compound  space group  case  lab value  method  atomic volume [Å3/atom]
TaTcIrGa  P42/mmc, tetragonal  -  -  DFT-PBEsol  14.8
TaSn2  P6222, hexagonal  -  TaSn2 (Fddd): volume = 22.04 Å³/atom (diffraction)  DFT-PBEsol  20.2
MgCdRh8Zn4Sn2  I4/mmm  -  -  DFT-PBEsol  14.4
RbKCuP  P21/m  -  -  DFT-HSE06  28.1
MgMnRhPt  F-43m  -  -  DFT-r2SCAN  14.7
HfZrPt2AlBi  I-4, tetragonal  -  -  DFT-r2SCAN  21.2
Ni7Sn  Fm-3m, cubic  -  -  PET-OMat-S (machine-learned potential)  11.9
Ta6Al7  R-3m, rhombohedral  -2% uniaxial strain along [11-20]  -  PET-OMat-S (machine-learned potential)  16.1
CsMnF6  R-3m  -  -  DFT-PBEsol  17.2
MoFeB2  Pnma, orthorhombic  -  -  DFT-r2SCAN  9.2
TaW2B4  Immm  -  -  DFT (LDA)  9.5
Ba2TlSbO6  P4/mmm  -  -  DFT-r2SCAN  15.2
CoIrAl  F-43m, cubic  -  -  PET-OMat-S (machine-learned potential)  16.0
SrMg2Ir4Si4  I-42m  at 5 GPa  -  PET-OMat-S (machine-learned potential)  17.6
Ti2CrIr2CuGa2  P-4m2, tetragonal  -  -  DFT-PBEsol  13.6
SrPd5Ge2  Immm  +3.6% biaxial strain in the (001) plane  -  DFT-r2SCAN  18.5
FeGa3  P42/mnm, tetragonal  -  volume = 16.07 Å³/atom (diffraction)  DFT-r2SCAN  15.5
SbN9  R-3, rhombohedral  at 0.5 GPa  -  PET-OMAD-S+D3(BJ) (machine-learned potential)  13.1
HfRu3C  Pm-3m, cubic  -  -  DFT-PBEsol  13.1
NaSbO3  Cmcm, orthorhombic  -  NaSbO3 (R-3): volume = 12.92 Å³/atom (diffraction)  SevenNet-l3i5 (machine-learned potential)  11.9
Ba4HgPb2  R-3m, rhombohedral  -  -  SevenNet-l3i5 (machine-learned potential)  44.6
YPtAlGe  Cmcm  -3% biaxial strain in the (001) plane  -  DFT-PBEsol  18.4
Sn2InN  R3m  -  -  DFT-r2SCAN  21.2
rock-salt HgSe  -  at 1.5 GPa  HgSe (F-43m) at ambient pressure: volume = 28.15 Å³/atom (diffraction)  DFT-r2SCAN  23.3